- HfNbGaC (Pm, monoclinic): PET-MAD-S 1.6 (machine-learned potential) shear modulus (Hill average) 99.90 GPa, Young's modulus (Hill average) 244.4 GPa, Poisson's ratio (Hill average) 0.224, longitudinal speed of sound in a polycrystal 5.394 km/s, transverse speed of sound in a polycrystal 3.219 km/s, elastic Debye temperature 428.2 K
- calcium iodide (Pnma, orthorhombic): GGA-PBEsol shear modulus (Hill average) 6.20 GPa, Young's modulus (Hill average) 15.91 GPa, Poisson's ratio (Hill average) 0.283, longitudinal speed of sound in a polycrystal 2.248 km/s, transverse speed of sound in a polycrystal 1.238 km/s, elastic Debye temperature 119.9 K
- LaZnGe (P63/mmc, hexagonal): SevenNet-l3i5 (machine-learned potential) shear modulus (Hill average) 28.80 GPa, Young's modulus (Hill average) 75.75 GPa, elastic constant C11 122.1 GPa, elastic constant C12 51.56 GPa, elastic constant C13 50.46 GPa, elastic constant C33 79.62 GPa
- L11 PtCu (R-3m, rhombohedral): SevenNet-l3i5 (machine-learned potential) shear modulus (Hill average) 57.16 GPa, Young's modulus (Hill average) 155.3 GPa, elastic constant C11 289.7 GPa, elastic constant C12 151.4 GPa, elastic constant C13 116.8 GPa, elastic constant C33 296.4 GPa
- Rh2AlInO8 (P-1): PET-OMat-S (machine-learned potential) shear modulus (Hill average) 82.75 GPa, Young's modulus (Hill average) 216.3 GPa, Poisson's ratio (Hill average) 0.307, longitudinal speed of sound in a polycrystal 7.039 km/s, transverse speed of sound in a polycrystal 3.713 km/s, elastic Debye temperature 556.3 K
- Co3P2O8 (P-1): r²SCAN shear modulus (Hill average) 37.43 GPa, Young's modulus (Hill average) 98.91 GPa, largest spin moment on one atom 2.640 μB, Poisson's ratio (Hill average) 0.321, longitudinal speed of sound in a polycrystal 5.827 km/s, transverse speed of sound in a polycrystal 2.990 km/s; vs experimental value: Co3P2O8 (P21/c): ordered moment 3.49 μB (single crystal, for Co, 4.2 K, single-crystal neutron diffraction)
- Sc3GaAl3P7 (R3m, rhombohedral): PET-MAD-S 1.6 (machine-learned potential) shear modulus (Hill average) 14.59 GPa, Young's modulus (Hill average) 41.03 GPa, elastic constant C11 114.2 GPa, elastic constant C12 49.55 GPa, elastic constant C13 45.78 GPa, elastic constant C33 148.9 GPa
- YV2O6 (C2/m, monoclinic): SevenNet-0 (machine-learned potential) (remark: doubtful: it relaxed to a cell whose proportions differ from the given one's by over 8%) shear modulus (Hill average) 28.84 GPa, Young's modulus (Hill average) 79.16 GPa, Poisson's ratio (Hill average) 0.372, longitudinal speed of sound in a polycrystal 6.469 km/s, transverse speed of sound in a polycrystal 2.917 km/s, elastic Debye temperature 391.9 K